Task: estimate the RPBE result for the Cu_Cd defect in Al2CdO4 (I4_1/amd, tetragonal) (sublattice concentration 1/4) (remark: doubtful: it includes the strain energy of another functional's geometry).
Answer: substitution energy 1.5 eV

Task: estimate the r2SCAN result for the (100) surface of Cd2SSe (Pmn21) (6.3 Å film).
Answer: IP 6.0 eV

Q: What does PBEsol give for a neutral Ti vacancy (site 3 of 3) in Ti3TaAl8 (Imm2) (24-atom cell, from the pure elements)?
A: The defect formation enthalpy ΔHf is 2.1 eV.

Task: estimate the PBEsol result for a (001)-oriented surface of B20 GeMn (t_film = 9.5 Å).
Answer: total magnetic moment per atom 1.2 μ_B/atom

Q: What does r2SCAN give for a (11-20)-oriented surface of CuPt-ordered GaAs0.5Sb0.5 (R3m, rhombohedral) (t_film = 10.4 Å)?
A: The electron affinity is 4.1 eV.

Task: estimate the SevenNet-l3i5 (machine-learned potential) result for a neutral Se vacancy (site 3 of 3) in TiPtSSe3 (P3m1) (24-atom cell, from the pure elements) (remark: doubtful: it includes the strain energy of another functional's geometry).
Answer: defect formation enthalpy ΔHf 1.0 eV

Task: estimate the vdW-DF-cx result for an atomically thin sheet of GaN.
Answer: largest normal-mode wavenumber at the simulation cell's Brillouin-zone center 802.5 cm^-1

Q: What does PBE give for a (110)-oriented surface of L10 AuCu (P4/mmm, tetragonal) (t_film = 4.0 Å)?
A: The electronic DOS in a window of about ±0.2 eV centered on the Fermi energy is 0.269 states/eV per atom.

Q: What does r2SCAN give for a (100)-oriented surface of LaOs2Si2 (I4/mmm, tetragonal) (t_film = 6.3 Å)?
A: The γ_surf is 2.3 J m⁻².

Task: estimate the PBE result for a (0001)-oriented surface of hcp Rh (P6_3/mmc, hexagonal) (t_film = 15.2 Å) (remark: doubtful: it includes the strain energy of another functional's geometry).
Answer: γ_surf 2.0 J m⁻²

Q: What does PET-OMat-S (machine-learned potential) give for CoRuTaTi (P4mm, tetragonal)?
A: The formation energy per atom is -0.4 eV/atom.

Q: What does revPBE give for a (100)-oriented surface of GeSiW (I4mm, tetragonal) (t_film = 9.9 Å)?
A: The electronic DOS in a window of about ±0.2 eV centered on the Fermi energy is 0.567 states/eV per atom.

Q: What does PBE+D3(BJ) give for an atomically thin sheet of ordered TiNCl0.5Br0.5 (R3m, rhombohedral) (2 layers thick) (remark: doubtful)?
A: The electron affinity is 5.2 eV.

Q: What does PBEsol give for the (001) surface of GeSiO4 (P21) (21.1 Å film)?
A: The γ_surf is 1.6 J m⁻².

Q: What does PET-OMat-S (machine-learned potential) give for Ta2W4C5N (Cm)?
A: The cell volume per atom is 11 Å³ per atom.

Task: estimate the LDA result for the neutral V_Te defect (next to 4 Zn) in CdS3Te3Zn5 (P3m1, trigonal) (36-atom host supercell).
Answer: average outward movement of the atoms coordinating the defect site -0.386 Å and largest atomic shift in the host crystal 0.665 Å

Q: What does PW91 give for a (110) film of AlN (about 11 Å thick, with Sc for the outermost Al)?
A: The computed E_gap is 1.6 eV.

Task: estimate the PW91 result for S substituting for Sn in SiSn (Pmma) (1 in 16) (remark: doubtful: it includes the strain energy of another functional's geometry).
Answer: substitution energy -0.8 eV

Task: estimate the PET-MAD-S 1.6 (machine-learned potential) result for AlBP2 (C2/m, monoclinic).
Answer: cell volume per atom 16 Å³ per atom

Q: What does PBEsol give for C5NbTa2W3 (P1, triclinic)?
A: The crystallographic density Dx is 14.11 g cm⁻³, the mean nearest-neighbor separation is 2.123 Å, the unit-cell parameter a is 5.333 Å, the b lattice parameter is 5.372 Å, the unit-cell parameter c is 5.379 Å and the average distance between Nb and its 5 nearest neighbours is 2.204 Å.

Q: What does PBE give for an atomically thin sheet of ordered GeS0.5Se0.5 (with -1.2% equibiaxial strain applied in the sheet plane)?
A: The IP is 4.6 eV.

Q: What does AM05 give for the (11-20) surface of Al3P2As (P3m1) (9.9 Å film)?
A: The electron affinity is 4.5 eV.

Task: estimate the SevenNet-l3i5 (machine-learned potential) result for Zr3Cu4Si2 (P-62m).
Answer: cell volume per atom 16 Å³ per atom
Experimentally, it has a volume of 15.55 Å³/atom (diffraction).

Q: What does PBE give for ordered Ta0.5Nb0.5Fe2Al (R-3m, rhombohedral)?
A: The formation energy per atom is -0.4 eV/atom.

Q: What does PBE give for Al8In2N12ScY (Cm, monoclinic)?
A: The crystallographic density Dx is 4.245 g cm⁻³, the mean nearest-neighbor separation is 1.948 Å, the unit-cell parameter a is 11.79 Å, the b lattice parameter is 9.931 Å, the unit-cell parameter c is 5.696 Å and the lattice angle β of the conventional cell is 118.8 degrees.

Q: What does r2SCAN give for the S_C defect in CHfNZr (R3m, rhombohedral) (sublattice concentration 1/7)?
A: The electronic DOS in a window of about ±0.4 eV centered on the Fermi energy is 0.232 states/eV per atom.

Q: What does PBE give for a (100)-oriented surface of Al4CuRh (I422, tetragonal) (t_film = 9.1 Å)?
A: The E_vac − EF is 4.3 eV.

Task: estimate the MEAM (force field) result for D022 Pt3V (I4/mmm, tetragonal).
Answer: cell volume per atom 14 Å³ per atom
In the lab, it shows a volume of 14.58 Å³/atom (diffraction).

Q: What does rev-vdW-DF2 give for the Sb_S defect in HfSSe3Ta (Cm, monoclinic) (25% Sb substitution)?
A: The electronic DOS in a window of about ±0.4 eV centered on the Fermi energy is 0.365 states/eV per atom.

Task: estimate the PBEsol result for the Cd_Al defect (site 1 of 3) in ordered Sc0.25Al0.75N (P3m1, trigonal) (sublattice concentration 1/12).
Answer: largest single-site spin moment (m_max) 0.209 μ_B

Q: What does PBE+D3(BJ) give for ordered In0.5Ga0.5Se0.5Te0.5 (Cm, monoclinic)?
A: The incompressibility is 24 GPa.

Q: What does PBE give for an atomically thin sheet of GaS (with +1.2% equibiaxial strain applied in the sheet plane)?
A: The electron affinity is 4.2 eV.